Calculated properties

Q: What does r2SCAN give for FeSb2 [Pnnm] (remark: doubtful: so small a gap may close between the k-points)?
A: The theoretical energy gap is 0.04 eV.
As measured, it has a band gap of 0.03 eV (marcasite, single crystal, electrical resistivity).

Q: What does r2SCAN give for Ta2O5 (100) [Pmmn] (9.7 Å film)?
A: The theoretical energy gap is 2.70 eV.
In the lab, bulk Ta2O5 (phase not stated) shows a band gap of 3.9 eV.

Task: estimate the PBE+D3(BJ) result for Ga2CO [Cm].
Answer: theoretical energy gap 0.00 eV

Q: What does HSE06@PBE give for wurtzite GaAs (11-20) (6.0 Å film)?
A: The theoretical energy gap is 1.43 eV.
In experiments on bulk GaAs (zincblende, F-43m), the band gap is 1.42 eV (298 K).

Task: estimate the TPSS result for a nanosheet of Zr2Hf2Se3S5.
Answer: theoretical energy gap 0.85 eV

Task: estimate the PBE result for CuPt-type In0.5Ga0.5P (11-20) (8.0 Å film).
Answer: theoretical energy gap 1.34 eV
Experimentally, bulk In0.5Ga0.5P (CuPt-ordered, R3m) has a band gap of 1.85 eV (298 K, ordered alloy, smallest gap observed).

Q: What does HSE06@PBE give for ordered Sn0.5Si0.5O2 [C2221]?
A: The theoretical energy gap is 4.82 eV.

Task: estimate the HSE06@PBE result for ordered Mg0.5Cd0.5Cl2 [C2/m].
Answer: theoretical energy gap 5.25 eV

Q: What does r2SCAN give for a (111)-oriented film of In (about 9 Å thick)?
A: The theoretical energy gap is 0.00 eV.

Task: estimate the optB88-vdW result for LiScS2 [R-3m].
Answer: theoretical energy gap 1.49 eV

Q: What does HSE06 give for RbCuTiPN [Pmm2]?
A: The theoretical energy gap is 0.88 eV.

Q: What does PBEsol give for PtTe (11-20) [R-3m] (7.9 Å film)?
A: The theoretical energy gap is 0.00 eV.
Experiment gives bulk PtTe (R-3m) a band gap of 0 eV (a metal, no gap).

Task: estimate the PBE0@PBE result for α-cristobalite GeO2 [P41212].
Answer: theoretical energy gap 6.08 eV
Experimentally, GeO2 (rutile, P42/mnm) has a band gap of 4.68 eV (10 K, optical absorption).

Q: What does PBEsol give for Be4CdS3Se2 (11-20) [R3m] (5.4 Å film)?
A: The theoretical energy gap is 2.31 eV.

Q: What does RPBE give for TiS2 [P-3m1]?
A: The theoretical energy gap is 0.00 eV.
Experimentally, it has a band gap of 0.2 eV (approximate, degenerate semiconductor).

Q: What does HSE06 give for Pb2Ge2SSeTe2 [Pmm2]?
A: The theoretical energy gap is 0.71 eV.

Q: What does revPBE give for monoclinic Ga2O3 (100) (11.9 Å film)?
A: The theoretical energy gap is 2.25 eV.
Experiment gives bulk Ga2O3 (β, C2/m) an optical gap of 4.7 eV (single crystal, (100) face, UV transmission).

Task: estimate the HSE06@PBE result for ZrGeO4 (010) [Cmmm] (10.0 Å film).
Answer: theoretical energy gap 2.55 eV

Q: What does PBE give for a nanosheet of GeTe?
A: The theoretical energy gap is 0.92 eV.

Q: What does HSE03 give for SnO2 (010) [Pbca] (9.7 Å film)?
A: The theoretical energy gap is 3.00 eV.
In the lab, bulk SnO2 (P42/mnm) shows a band gap of 3.6 eV (0 K).

Q: What does HSE06@PBE give for PbSrS2O8 [Pmc21]?
A: The theoretical energy gap is 5.81 eV.

Q: What does HSE06@PBE give for ZrSiN2F2 (010) [Fdd2] (9.8 Å film)?
A: The theoretical energy gap is 4.23 eV.

Task: estimate the PBE result for the (001) surface of Li [Fm-3m] (4.3 Å film).
Answer: theoretical energy gap 0.00 eV
Measurements on bulk Li (phase not stated) find a band gap of 0 eV (a metal, no gap).

Task: estimate the HSE06@PBE result for the (111) surface of antifluorite Rb2Se [Fm-3m] (13.8 Å film).
Answer: theoretical energy gap 2.59 eV